First-principles data

Task: estimate the GFN1-xTB (tight binding) result for ordered CuBr0.25Cl0.75 [P-43m].
Answer: bulk elastic modulus 57 GPa

When BAs (F-43m) is measured, the bulk modulus is 148 GPa (zinc blende).
Task: estimate the r2SCAN result for cubic BAs.
Answer: bulk elastic modulus 142 GPa

Q: What does Stillinger-Weber (force field) give for ordered Cd0.4Zn0.6S0.6Se0.4 [R3m]?
A: The bulk elastic modulus is 73 GPa.

Task: estimate the PBE result for Cs2CaHgF6 [Fm-3m].
Answer: bulk elastic modulus 49 GPa

Q: What does MACE-MPA-0 (machine-learned potential) give for BaSc2HfO6 [Pmc21]?
A: The bulk elastic modulus is 146 GPa.

Task: estimate the MEAM (force field) result for PdNi [P-3m1].
Answer: bulk elastic modulus 186 GPa

Q: What does PET-OMat-S (machine-learned potential) give for ordered Si0.375Ge0.625 [P-43m]?
A: The bulk elastic modulus is 69 GPa.

Task: estimate the PET-OMAD-S (machine-learned potential) result for PtCu6 [C2/m].
Answer: bulk elastic modulus 165 GPa